Calculated properties

HSE06 hybrid DFT run on Ba2GaSi2O7Cl (space group P4bm, no. 100) finished: volume = 15.1 Å^3/atom
r2SCAN meta-GGA run on yttrium zinc oxide (Y2Zn2O5) (space group C2/m, no. 12) finished: volume = 14.1 Å^3/atom
r2SCAN meta-GGA run on scandium oxide (Sc2O3) (space group R-3c, no. 167) finished: volume = 11.7 Å^3/atom [lab value: Sc2O3 (Ia-3): volume 11.92 Å³/atom (diffraction)]
r2SCAN meta-GGA run on Mn-Pt compound Mn2Pt (space group Cmmm, no. 65) finished: volume = 14.7 Å^3/atom
r2SCAN meta-GGA run on sodium fluoride (NaF3) (space group R-3m, no. 166) finished: volume = 15.2 Å^3/atom
r2SCAN meta-GGA run on copper ruthenium oxide (CuRuO3) (space group P2/m, no. 10) finished: volume = 10.8 Å^3/atom
r2SCAN meta-GGA run on calcium magnesium manganese nitride (CaMgMnN2) (space group P3m1, no. 156) finished: volume = 12.9 Å^3/atom
r²SCAN+rVV10 run on barium selenide (BaSe) (space group Cmcm, no. 63) finished: volume = 32.0 Å^3/atom [lab value: BaSe (Fm-3m): volume 35.94 Å³/atom (diffraction)]
r2SCAN meta-GGA run on niobium vanadium sulfide (NbV2S) (space group Cmcm, no. 63) finished: volume = 13.7 Å^3/atom
r²SCAN+rVV10 run on SbO(AsO4) (space group C2/c, no. 15) finished: volume = 13.2 Å^3/atom [lab value: SbO(AsO4) (P212121): volume 14.04 Å³/atom (diffraction)]
r2SCAN meta-GGA run on barium copper nitride (BaCu4N2) (space group P1, no. 1) finished: volume = 15.6 Å^3/atom
r²SCAN+rVV10 run on manganese zirconium nitride (MnZr3N5) (space group P2/m, no. 10) finished: volume = 13.3 Å^3/atom